Calculated properties

Lu₂O₃ in Cmcm (under biaxial strain of -3% in the (010) plane, other dimensions fixed) was studied in r²SCAN, where its onset of strong absorption (10 per μm) equals 4.408 eV, its reflectance at 589 nm equals 13.77 %, its refractive index at 589 nm equals 2.180, its extinction coefficient at 589 nm equals 0.000, its refractive index at 193 nm equals 2.542 and its extinction coefficient at 193 nm equals 0.430. Measurements on unstrained Lu2O3 (Ia-3) find a refractive index of 1.9349 (single crystal, at 589.3 nm, small-prism refractometry).
Within evGW@r2SCAN, Na₃Ag₃As₂ in R-3m (at the lattice parameters of Na₃Ag₃Sb₂) is found to have an onset of strong absorption (10 per μm) of 1.697 eV, a reflectance at 589 nm of 41.26 %, a refractive index at 589 nm of 3.999, an extinction coefficient at 589 nm of 1.497, a refractive index at 193 nm of 1.001 and an extinction coefficient at 193 nm of 1.544.
Within r²SCAN, NaLiGeTeO₆ in R3 is found to have an onset of strong absorption (10 per μm) of 4.816 eV, a reflectance at 589 nm of 8.612 %, a refractive index at 589 nm of 1.831, an extinction coefficient at 589 nm of 0.000, a refractive index at 193 nm of 1.720 and an extinction coefficient at 193 nm of 0.308.
Within r²SCAN, Ca₂ZrPbO₆ in P2₁/c (at the lattice parameters of Sr₂ZrPbO₆) is found to have an onset of strong absorption (10 per μm) of 2.921 eV, a reflectance at 589 nm of 16.63 %, a refractive index at 589 nm of 2.377, an extinction coefficient at 589 nm of 0.000, a refractive index at 193 nm of 2.046 and an extinction coefficient at 193 nm of 1.311.
Within ωB97X, H₂Ca₂O₃ in P-3m1 (+0.8% axial strain in the [11-20] direction) is found to have an onset of strong absorption (10 per μm) of 11.08 eV, a reflectance at 589 nm of 4.049 %, a refractive index at 589 nm of 1.504, an extinction coefficient at 589 nm of 0.000, a refractive index at 193 nm of 1.569 and an extinction coefficient at 193 nm of 0.000.
Within r²SCAN, orthorhombic GeS in Pnma (+5.4% shear strain between [010] and [001]) is found to have an onset of strong absorption (10 per μm) of 2.136 eV, a reflectance at 589 nm of 39.05 %, a refractive index at 589 nm of 4.294, a refractive index at 193 nm of 1.605 and an extinction coefficient at 193 nm of 2.749. Measurements on unstrained GeS (Pnma) find a refractive index of 3.5 (single crystal, 298 K, zero-frequency limit, electronic part only).
Within HSE, In₄GaB₂P₇ in Imm2 (+2% isotropic strain within the (010) plane) is found to have an onset of strong absorption (10 per μm) of 2.675 eV, a reflectance at 589 nm of 31.47 %, a refractive index at 589 nm of 3.550, an extinction coefficient at 589 nm of 0.139, a refractive index at 193 nm of 1.835 and an extinction coefficient at 193 nm of 2.872.
Within B1WC, Ca2AgCuS2F2 in P-4m2 (on the lattice of Sr2AgCuS2F2) is found to have an onset of strong absorption (10 per μm) of 4.036 eV, a reflectance at 589 nm of 17.50 %, a refractive index at 589 nm of 2.435, an extinction coefficient at 589 nm of 0.082, a refractive index at 193 nm of 1.892 and an extinction coefficient at 193 nm of 1.445.
Within DD-RSH-CAM+SOC, C₄Te₆ in P2₁/c is found to have an onset of strong absorption (10 per μm) of 1.370 eV, a reflectance at 589 nm of 39.88 %, a refractive index at 589 nm of 3.577, an extinction coefficient at 589 nm of 1.688, a refractive index at 193 nm of 1.907 and an extinction coefficient at 193 nm of 1.696.
Within HSE, chalcopyrite-type CuPN₂ (-2.4% axial strain in the [001] direction) is found to have an onset of strong absorption (10 per μm) of 4.861 eV, a reflectance at 589 nm of 14.63 %, a refractive index at 589 nm of 2.239, an extinction coefficient at 589 nm of 0.000, a refractive index at 193 nm of 2.586 and an extinction coefficient at 193 nm of 0.764.
Within GGA-PBEsol, ScAl₄N₅ in Immm (-2.4% isotropic strain within the (001) plane) is found to have an onset of strong absorption (10 per μm) of 3.898 eV, a reflectance at 589 nm of 20.90 %, a refractive index at 589 nm of 2.683, an extinction coefficient at 589 nm of 0.056, a refractive index at 193 nm of 2.873 and an extinction coefficient at 193 nm of 0.764. Experimentally, Al0.8Sc0.2N (wurtzite, P63mc) has a refractive index of 2.124 (film, at 1550 nm, in the basal plane, prism coupling).
CdI₃ in C2 (+0.8% isotropic strain within the (100) plane) was studied in HSE, where its onset of strong absorption (10 per μm) equals 3.113 eV, its reflectance at 589 nm equals 15.60 %, its refractive index at 589 nm equals 2.306, its extinction coefficient at 589 nm equals 0.000, its refractive index at 193 nm equals 1.898 and its extinction coefficient at 193 nm equals 0.591.
Within r²SCAN, SrCrO₄ in Pnma is found to have an onset of strong absorption (10 per μm) of 2.970 eV, a reflectance at 589 nm of 17.31 %, a refractive index at 589 nm of 2.425, an extinction coefficient at 589 nm of 0.000, a refractive index at 193 nm of 2.303 and an extinction coefficient at 193 nm of 1.350. Experimentally, SrCrO4 (P21/c) has a refractive index of 2.01.
Hf₂N₂Se in Immm was studied in HSE12, where its onset of strong absorption (10 per μm) equals 4.224 eV, its reflectance at 589 nm equals 21.52 %, its refractive index at 589 nm equals 2.731, its extinction coefficient at 589 nm equals 0.000, its refractive index at 193 nm equals 1.875 and its extinction coefficient at 193 nm equals 1.849.
Within N12, PbSnO3 in R-3 is found to have an onset of strong absorption (10 per μm) of 3.256 eV, a reflectance at 589 nm of 16.60 %, a refractive index at 589 nm of 2.375, an extinction coefficient at 589 nm of 0.000, a refractive index at 193 nm of 1.694 and an extinction coefficient at 193 nm of 1.141.
Within CAM-B3LYP, PtGe₂O₄ in P2₁/c is found to have an onset of strong absorption (10 per μm) of 4.957 eV, a reflectance at 589 nm of 13.60 %, a refractive index at 589 nm of 2.168, an extinction coefficient at 589 nm of 0.000, a refractive index at 193 nm of 2.624 and an extinction coefficient at 193 nm of 0.613.